[PET-OMAD-S (machine-learned potential)] HgPbSn2Te4 (P2/m): min. optical phonon freq. at Γ (imag. as negative) = 22.06 cm^-1
[DFT (r2SCAN)] mercury(II) telluride (HgTe) (P42/mnm) (remark: without LO-TO splitting): highest-frequency Γ mode without LO–TO splitting = 135 cm^-1 [experimental value: HgTe (zinc blende, F-43m): highest zone-centre phonon 116 cm⁻¹ (film, 1.5 K, resonant Raman scattering)]